Calculated properties

2H-WSe₂, at 1.5 GPa | PBE+D3(BJ) | a-axis length: 3.263 Å | unit-cell parameter c: 12.58 Å | theoretical density: 9.789 g/cc | mean nearest-neighbour distance: 2.528 Å | minimum distance from Se to its nearest neighbors: 2.528 Å | largest Se–ligand distance in the first coordination shell: 2.528 Å; vs experimental value: WSe2 (2H hexagonal, P63/mmc) at ambient pressure: a = 3.287, c = 12.983 Å (powder, 300 K, synchrotron XRD); WSe2 (hexagonal, P63/mmc) at ambient pressure: density = 9.2 g/cm³ (298 K)
W₂Mo₂S₇Se, two-dimensional crystal | PBE (remark: doubtful) | hole effective mass (harmonic mean over directions): 0.502 mₑ
EuReSbBi [I4/mmm] | PBE | highest spin magnetic moment among all atomic sites: 6.658 Bohr magnetons
BaAgBi [P6₃/mmc], at 1 GPa | r2SCAN | a-axis length: 4.954 Å | unit-cell parameter c: 9.199 Å | theoretical density: 7.715 g/cc | mean nearest-neighbour distance: 3.130 Å; vs experimental value: BaAgBi (P63/mmc) at ambient pressure: a = 4.953, c = 9.146 Å
Ca4FeWO8 [Cmmm] | r2SCAN | highest spin magnetic moment among all atomic sites: 3.770 Bohr magnetons
Ag₂Cu₂Al [I4mm], (001)-plane biaxial strain: -0.8% | SevenNet-0 (machine-learned potential) | strain energy per atom: 0.180 meV atom⁻¹ | mean biaxial stress (tension positive): -0.256 GPa
YBi2O4Cl [P4/mmm], +2.25% uniaxial strain along [001], other dimensions held | PBE | strain energy per atom: 1.624 meV atom⁻¹ | applied uniaxial stress (σ > 0 for tension): 1.615 GPa
TaNbN2 [Pmm2] | PET-OMAD-S (machine-learned potential) | E_f: -1.36 eV/atom
Ba₂TiSnO₆ [Pmm2], (100)-plane biaxial strain: +2.4% | rigid-ion Morse (force field) (remark: doubtful) | atomic volume: 13.8 Å3/atom
YCrO₃ [R3̄c], (0001)-plane biaxial strain: -1.5% | PBE | calculated energy gap: 1.54 eV
Ca₅Mn₂Bi₆ [Pbam] | PBE | E_f: -0.46 eV/atom
PtPb2 [P-3m1] | LDA | Debye temperature from elastic wave velocities: 122.2 K
GaAlP2 [Pmn21] | r2SCAN | E_f: -0.63 eV/atom
HgZnBr4, sheet | PBE+D3(BJ) | electron affinity χ: 4.82 eV
MgCd₂HgTe₄ [Cm] | r2SCAN+rVV10 | calculated lowest direct band-gap energy E_dir: 1.156 eV
YSc₂InN₄ [I4̄m2], with the lattice vectors of YSc₂GaN₄ | PBE | calculated energy gap: 0.66 eV
AuBe [P2₁3] | PBE | atomic volume: 13.1 Å3/atom; vs experimental value: volume = 12.71 Å³/atom (diffraction)
ZnTlGaO4 [R3m], at 3 GPa | SCAN | hole effective mass (harmonic mean over directions): 0.874 mₑ
TiSTe, two-dimensional crystal, in-plane uniaxial ε = +1.5%, ⊥ shortest lattice translation | rSCAN | calculated energy gap: 0.00 eV
L12 Cu₃Ag [Pm3̄m] | PET-OMat-S (machine-learned potential) | E_f: 0.08 eV/atom
WCo₂Cu [P3m1] | PBE | N(E) within ~0.2 eV of EF: 1.084 states/eV per atom | Fermi velocity averaged over the Fermi surface: 2.707 10⁵ m/s | spin polarization ratio near the Fermi energy: -43.04 % | highest spin magnetic moment among all atomic sites: 1.644 Bohr magnetons
Pb₂ZrTiO₆ [P4/mmm], at 9 GPa | r2SCAN+rVV10 | calculated lowest direct band-gap energy E_dir: 1.990 eV
TiN [P6₃/mmc], +2% strain along the [112̄0] axis, no transverse cell relaxation | GFN1-xTB (tight binding) | strain energy per atom: 4.537 meV atom⁻¹ | applied uniaxial stress (σ > 0 for tension): 7.046 GPa
Ti₃Te₄ [C2/m], (001)-plane biaxial strain: +0.5% | PET-OMat-S (machine-learned potential) | atomic volume: 24.6 Å3/atom
VO₂(B) | AM05 (remark: doubtful: it includes the strain energy of another functional's geometry) | E_f: -2.36 eV/atom; vs experimental value: VO2 (distorted TiO2 type, P21/c): formation enthalpy = -718 kJ/mol
In₂AlN₂Sb [P3m1] | PBE (remark: doubtful) | N(E) within ~0.2 eV of EF: 0.188 states/eV per atom
spinel FeCr2S4 [Fd-3m] | PBEsol | E_f: -0.64 eV/atom; vs experimental value: formation enthalpy = -488.4 kJ/mol (powder, 298.15 K, solid-state galvanic cell EMF)
ordered Ga₀.₅Al₀.₅N [Pmc2₁], with the lattice vectors of InAlN₂ | PBEsol (remark: without LO-TO splitting) | top zone-centre optical mode: 587 cm-1
TiGeO₄ [Pnc2] | PBEsol | E_f: -2.42 eV/atom
LiBaH₃ [Pm3̄m] | SevenNet-0 (machine-learned potential) | E_f: -0.56 eV/atom
Ga₃Al₃AsP₅ [P1], [100], [001] shear strain component = +1.5% | HSE06@PBE | calculated energy gap: 2.17 eV
K₂CoI₄ [P2₁/m], (001)-plane biaxial strain: +1.6% | SevenNet-l3i5 (machine-learned potential) | atomic volume: 44.0 Å3/atom